Calculations on Ag2ZnPbS4 in No. 82 with r2SCAN meta-GGA yield a volume of 23.7 Å³/atom. With BEEF-vdW, we obtain for ZnAlAsSe in No. 160 (-0.5% biaxial strain parallel to (0001)) a volume of 23.7 Å³/atom. Calculations on ordered Hf0.5Zr0.5SeTe in No. 164 (+1% biaxial strain parallel to (0001)) with rVV10 yield a volume of 28.9 Å³/atom. With DFT (PBEsol), we obtain for ordered Ba0.5Sr0.5CaOS in No. 156 a volume of 23.9 Å³/atom. Calculations on MgCdZn2Se2S2 in C2 with MACE-MPA-0+D3(BJ) (machine-learned potential) yield a volume of 23.2 Å³/atom. Calculations on nickel monosilicide in No. 59 with DFT-LDA yield a volume of 11.1 Å³/atom. As measured, NiSi (Pnma) has a volume of 12.09 Å³/atom (diffraction). Calculations on PtAgCu2 in Cmmm with EAM (force field) (remark: doubtful: it relaxed to a cell whose proportions differ from the given one's by over 8%) yield a volume of 13.5 Å³/atom. With DFT (PBEsol), we obtain for AlInPBi in No. 25 a volume of 28.2 Å³/atom. Calculations on TaAu in No. 129 with PET-OMAD-S (machine-learned potential) yield a volume of 17.2 Å³/atom. Calculations on HfZr2S6 in No. 12 with SCAN+rVV10 yield a volume of 22.3 Å³/atom. Calculations on SiGe in R3 (at 2.5 GPa) with r2SCAN meta-GGA yield a volume of 19.0 Å³/atom. With PET-OMat-S (machine-learned potential), we obtain for magnesium nitride in No. 167 (at 16 GPa) a volume of 11.0 Å³/atom. Calculations on TiSnS3Se in No. 6 (at 8 GPa) with r²SCAN+D3(BJ) yield a volume of 19.1 Å³/atom. With r2SCAN meta-GGA, we obtain for CdHg3Te4 in Pmm2 a volume of 35.4 Å³/atom. With r2SCAN meta-GGA, we obtain for RuNi2Cu in No. 187 (uniaxial [1-100] strain of -1.5%) a volume of 11.6 Å³/atom. With r2SCAN meta-GGA, we obtain for Ga2AlBP4 in No. 38 (uniaxial [010] strain of -3%) a volume of 17.8 Å³/atom. Calculations on CsSnSb in No. 160 with DFT-LDA yield a volume of 38.6 Å³/atom. Calculations on Ti2NbAl5 in No. 25 with r2SCAN meta-GGA yield a volume of 15.9 Å³/atom. Calculations on ordered Al0.75Ga0.25N in No. 38 with DFT-LDA yield a volume of 10.9 Å³/atom. With DFT (PBEsol), we obtain for Ti7Au in No. 123 a volume of 16.5 Å³/atom. Calculations on SrAuP in No. 63 with PET-OMat-S (machine-learned potential) yield a volume of 23.6 Å³/atom. Calculations on wurtzite beryllium selenide with r2SCAN meta-GGA yield a volume of 17.3 Å³/atom. With r2SCAN meta-GGA, we obtain for ordered Hg0.375Zn0.625S in No. 156 a volume of 21.8 Å³/atom. Calculations on IrRhIn2 in No. 123 with PET-OMAD-S (machine-learned potential) yield a volume of 16.4 Å³/atom.